LiZr5Ga3 (space group P6_3/mcm)
functional: r2SCAN
calculated VBM–CBM gap: 0.00 eV

Mn4Ni2RuPd (space group I4/mmm)
functional: r2SCAN
volumetric mass density: 8.71 g/cm³
energy above the convex hull of competing phases: 69 meV atom⁻¹
energy of cohesion: 4.32 eV per atom
Fermi-level density of states: 0.70 per eV per atom

U2As3 (space group Pnma)
functional: PBE
volumetric mass density: 10.19 g/cm³
energy above the convex hull of competing phases: 112 meV atom⁻¹
energy of cohesion: 4.91 eV per atom
Fermi-level density of states: 1.76 per eV per atom

ZnIn2Se4 (space group I-4)
functional: r2SCAN+rVV10
calculated VBM–CBM gap: 1.47 eV
expt.: band gap = 1.82 eV (defect chalcopyrite, photoelectric)

Cs2AgInCl6 double perovskite (space group Fm-3m)
functional: HSE06
calculated minimum vertical gap between the valence and conduction bands: 2.43 eV

Cu2GaS2Br (space group I-4m2)
functional: HSE06
calculated minimum vertical gap between the valence and conduction bands: 1.67 eV

cubic sodium chlorate
functional: r2SCAN
net magnetization: 0.00 μB per atom

Y2Te3 (space group Pnma)
functional: HSE06
calculated minimum vertical gap between the valence and conduction bands: 0.60 eV

Nb9O18I10 (space group C2/m)
functional: a learned potential, harmonic, on a structure that the potential relaxed and DFT didn't
minimum optical mode frequency at Γ from a machine-learning force field (MLFF, imaginary modes negative): 16 cm^-1
highest Γ-point phonon frequency without LO-TO splitting (machine-learning potential): 808 cm^-1
minimum phonon frequency over cell-doubling q-points with a machine-learned interatomic potential (negative values denote imaginary frequencies): -2 cm^-1
phonon ω_max (MLIP): 971 cm^-1

AgScSe2 (space group R-3m)
functional: HSE06
calculated VBM–CBM gap: 1.90 eV

SrCa4O5 (space group R-3m)
functional: r2SCAN
calculated VBM–CBM gap: 3.99 eV

Zr2Nb3Ga3Sn (space group P6_3/mcm)
functional: PBE
atomic volume: 18.7 A^3/atom

NdRu2Zn2B (space group P4/mmm)
functional: PBE
remark: 4f levels left out
calculated VBM–CBM gap: 0.00 eV

CeCuGa (space group Pnma)
functional: r2SCAN
atomic volume: 20.0 A^3/atom

Au4SiO4 (space group P4_2/nmc)
functional: r2SCAN
atomic volume: 19.0 A^3/atom

RbGd2F7 (space group C2/m)
functional: PBE
net magnetization: 1.40 μB per atom

copper(II) sulphide (space group R-3m)
functional: r2SCAN
volumetric mass density: 4.59 g/cm³
energy above the convex hull of competing phases: 48 meV atom⁻¹
energy of cohesion: 3.67 eV per atom
Fermi-level density of states: 0.65 per eV per atom
expt.: CuS (P63/mmc): cohesive energy = 670.2 kJ/mol, or 3.473 eV per atom (298 K); CuS (covellite, P63/mmc): density = 4.7 g/cm³

LaCuCdAs2 (space group P3m1)
functional: HSE06
calculated VBM–CBM gap: 0.51 eV

ZnBe3Se4 (space group Pmn2_1)
functional: r2SCAN+rVV10
atomic volume: 18.3 A^3/atom

LuAgIn (space group P-62m), no spin
functional: r2SCAN
formation energy per atom: -0.43 eV per atom

K2AuI4 (space group P4/mmm)
functional: r2SCAN+rVV10
largest atomic magnetic moment: 0.20 Bohr magnetons
saturation magnetization: 0.00 T
ferromagnetic stabilization energy relative to the lowest competing magnetic order: -20.9 meV per magnetic atom

ScFe6Ge4 (space group R-3m)
functional: r2SCAN
net magnetization: 0.00 μB per atom

ErIrSb (space group F-43m)
functional: r2SCAN+rVV10
volumetric mass density: 11.80 g/cm³
energy above the convex hull of competing phases: 53 meV atom⁻¹
Fermi-level density of states: 0.83 per eV per atom

Ca2N (space group R-3m)
functional: r2SCAN
atomic volume: 24.0 A^3/atom
expt.: volume = 24.02 Å³/atom (298 K, diffraction)